DFT results

Q: What does SevenNet-0 (machine-learned potential) give for Sr3TiRu2O9 (Cmmm, No. 65) (remark: without LO-TO splitting)?
A: The ω_max(Γ) is 693 cm⁻¹.

Task: estimate the SevenNet-0+D3(BJ) (machine-learned potential) result for Sc2AsPO8 (I-4m2) (+3% uniaxial strain along [100]).
Answer: elastic strain energy 6.050 meV atom⁻¹ and stress along the uniaxial loading direction (positive for tension) 5.518 GPa

Experimentally, unstrained Cu3PSe4 (Pmn21) has a volume of 20.45 Å³/atom (diffraction).
Task: estimate the DFT (PBEsol) result for Cu3PSe4 (Pmn21) (-0.5% biaxial strain in the (100) plane).
Answer: volume per atom 20 Å^3/atom

Task: estimate the SevenNet-0 (machine-learned potential) result for SnPb3CGe3 (Cm, No. 8).
Answer: formation enthalpy 0.6 eV/atom

Experimentally, Al2Cu (Al2Cu type, I4/mcm) has a band gap of 0 eV (a metal, no gap).
Task: estimate the LDA (VWN) result for fluorite-type Al2Cu.
Answer: calculated energy band gap 0.0 eV

Q: What does DFT (PBEsol) give for Ru2PtNi (P3m1, No. 156) ((0001) plane strained biaxially by -1.5%) (remark: doubtful: the average over energy may be far from the value at the Fermi level itself, and can even change the other way)?
A: The DOS within ~0.2 eV of EF is 1.320 states/eV per atom.

Task: estimate the PET-OMat-S (machine-learned potential) result for Si5Ge7 (C2, No. 5).
Answer: formation enthalpy 0.2 eV/atom

Task: estimate the DFT (PBEsol) result for Ga7AlP6Sb2 (Pm, No. 6) ((001) plane strained biaxially by -2%).
Answer: volume per atom 22 Å^3/atom

Q: What does DFT (PBE) give for niobium oxide arsenate (P4/nmm, No. 129) (+1% [110] uniaxial strain)?
A: The volume per atom is 14 Å^3/atom.

Task: estimate the DFT (PBE) result for GaInAsSb (Pmm2, No. 25) (+1% [010] uniaxial strain).
Answer: elastic strain energy 0.638 meV atom⁻¹ and stress along the uniaxial loading direction (positive for tension) 0.709 GPa

Q: What does CHGNet 0.3.0 (machine-learned potential) give for MnP-type nickel monosilicide (Pnma, No. 62) (+2.4% [001] uniaxial strain) (remark: doubtful: it relaxed to a cell whose proportions differ from the given one's by over 8%)?
A: The lowest optical-branch frequency at the BZ center (negative for an imaginary mode) is 37.43 cm⁻¹.

Task: estimate the DFT (PBE) result for MgZnO2 (P3m1, No. 156).
Answer: formation enthalpy -2.0 eV/atom

Task: estimate the PW91 result for WSiC2 (P3m1, No. 156).
Answer: DOS within ~0.4 eV of EF 0.409 states/eV per atom

Q: What does PET-OMAD-S (machine-learned potential) give for Ba2TiSnO6 (Pmm2, No. 25) (+1.6% strain along the [001] axis, no transverse cell relaxation)?
A: The elastic strain energy is 2.000 meV atom⁻¹ and the stress along the uniaxial loading direction (positive for tension) is 2.899 GPa.

Task: estimate the DFT (LDA) result for Mg2CuO2Cl2 (I4/mmm, No. 139) (remark: doubtful: it relaxed to a cell whose proportions differ from the given one's by over 8%).
Answer: lowest optical-branch frequency at the BZ center (negative for an imaginary mode) -78.20 cm⁻¹

Task: estimate the PET-OMat-S (machine-learned potential) result for MnFe4Pt2Pd3 (Pm, No. 6).
Answer: G_VRH 72.02 GPa, Young's modulus (Voigt–Reuss–Hill average) 187.6 GPa, Poisson's ratio νH in the Hill approximation 0.302, polycrystalline longitudinal sound velocity 4.674 km/s, polycrystalline shear wave velocity 2.488 km/s and Debye temperature derived from elastic moduli 342.6 K

Q: What does MACE-MPA-0 (machine-learned potential) give for InGaAlN3 (Imm2, No. 44)?
A: The lowest optical-branch frequency at the BZ center (negative for an imaginary mode) is -168.8 cm⁻¹.

Measurements on ZnF2 (P42/mnm) find a density of 4.95 g/cm³ (298 K) and a = 4.7, c = 3.13 Å (rutile).
Q: What does DFT (PBEsol) give for rutile ZnF2 (P42/mnm)?
A: The mass per unit volume is 4.938 g/cm3, the avg. NN distance rNN is 2.023 angstrom, the lattice parameter a is 4.711 angstrom, the cell length c is 3.132 angstrom and the ⟨dNN⟩ (Zn site, 6-fold coordination) is 2.035 angstrom.

Task: estimate the rev-vdW-DF2 result for Ge2SSe (Pmn2_1, No. 31).
Answer: harmonic mean of the directional hole effective masses 0.315 m_0

Task: estimate the DFT (LDA) result for GaInSb2 (P3m1, No. 156).
Answer: lowest optical-branch frequency at the BZ center (negative for an imaginary mode) 27.48 cm⁻¹

Measurements on Rb (Im-3m) find a band gap of 0 eV (a metal, no gap).
Q: What does DFT (LDA) give for Rb (Im-3m)?
A: The calculated energy band gap is 0.0 eV.

Q: What does WC give for CoNiCuAl3 (Pm)?
A: The magnetic moment is 0.1 Bohr magnetons per atom.

Task: estimate the PET-OMat-S (machine-learned potential) result for orthorhombic strontium fluoride (+2.4% shear deformation between [001] and [010]).
Answer: elastic strain energy 0.144 meV atom⁻¹ and τ_shear 0.130 GPa

Q: What does DFT (r2SCAN) give for In2O3 (P3121) (+0.5% biaxial strain in the (11-20) plane)?
A: The strain along the (11-20) plane normal is -0.463 %.